Calculated properties

[PBE+D3(BJ)] Mo2SSe2Te (space group P21/m), sheet, 1 layer: directionally averaged hole effective mass (harmonic mean) = 0.702 m_0
[DFT (LDA)] trigonal ZrSnSSe3 (space group P3m1), Cl_S, 1/4 substitution: substitutional energy = -0.41 eV
[optB88-vdW] orthorhombic Sn2S3Te (space group Ima2), Ti_Sn (next to 4 S and 2 Te), 1/8 substitution (remark: doubtful: it includes the strain energy of another functional's geometry): substitutional energy = -2.51 eV
[DFT (LDA)] Ga2TeS, ultrathin sheet (remark: doubtful): VBM depth below vacuum = 5.07 eV
[SCAN] beta-NaAlO2, (010) facet, 3.5 Å thick film: electron affinity = 2.53 eV
[DFT-PBE] orthorhombic Nb3CN2 (space group Immm), (010) facet, 8.9 Å thick film: density of states N(E) averaged over approximately EF ± 0.2 eV = 0.468 states/eV per atom
[GLLB-SC] θ-Al2O3, (100) facet, 17.4 Å thick film: theoretical direct band gap = 7.934 eV; vs experiment: bulk Al2O3 (R-3c): band gap 8.8 eV
[revPBE] monoclinic ZnSiO3 (space group C2/m), (100) facet, 10.0 Å thick film: theoretical band gap = 1.70 eV
[DFT-PBEsol] B11 TiAg (space group P4/nmm), (110) facet, 4.1 Å thick film (remark: doubtful): density of states N(E) averaged over approximately EF ± 0.2 eV = 1.283 states/eV per atom
[r2SCAN+D3(BJ)-ATM] monoclinic HfZrS4 (space group P2/m), ultrathin sheet, 1-layer slab: VBM depth below vacuum = 6.75 eV
[DFT-PBE] trigonal MgCd2Zn3O6 (space group P3m1): lattice parameter along the a axis = 3.384 Å, cell length c = 16.72 Å
[r2SCAN+rVV10] 3R-WS2, ultrathin sheet, 4-layer (remark: doubtful): electron affinity = 3.95 eV
[DFT-PBEsol] Si4C (space group Cm), neutral Si vacancy (site 8 of 8), 30-atom cell: density of states N(E) averaged over approximately EF ± 0.4 eV = 0.220 states/eV per atom
[DFT-PBEsol] B2 RbCl, (110) facet, 13.7 Å thick film: surface energy γ = 0.19 J/m2
[DFT-PBE] rocksalt ZnO (space group Fm-3m), neutral H_i, supercell of 32 atoms: maximum atomic displacement in the host lattice = 0.284 Å
[PET-MAD-S 1.6 (machine-learned potential)] tetragonal TiMoN (space group I-4m2): formation energy from the elements = -0.96 eV per atom
[RPBE] B2 PdAl (space group Pm-3m): density of states N(E) averaged over approximately EF ± 0.2 eV = 0.325 states/eV per atom, Fermi-surface average of vF = 10.39 10⁵ m/s
[PET-OMat-S (machine-learned potential)] monoclinic Pb3Sn2S5 (space group C2/m), (010) facet, 8.4 Å thick film: surface energy γ = 0.18 J/m2
[PET-OMAD-S (machine-learned potential)] trigonal C7Si (space group P3m1), (11-20) facet, 6.6 Å thick film: surface energy γ = 2.05 J/m2
[PBE+D3(BJ)] orthorhombic GaAlN2 (space group Pmc2_1), Si_Ga, 1/8 substitution: theoretical largest gap near EF = 3.072 eV, theoretical gap between the highest occupied and lowest unoccupied levels = 0.000 eV
[DFT (r2SCAN)] rhombohedral Cu3AgO2 (space group R-3m): V/N = 14.1 Å³/atom
[DFT-PBE] tetragonal WMoO6 (space group P4cc), P_O (next to 1 W), 1/24 substitution (remark: doubtful: it includes the strain energy of another functional's geometry): substitutional energy = 5.36 eV
[r2SCAN+rVV10] monoclinic TiAl4 (space group C2/m), (100) facet, 7.2 Å thick film: density of states N(E) averaged over approximately EF ± 0.2 eV = 0.665 states/eV per atom
[MACE-MPA-0 (machine-learned potential)] Ge5SiAsP5, neutral V_P (site 2 of 5) in a sheet, 36-atom cell, chemical potentials of the pure elements: E_form = 1.87 eV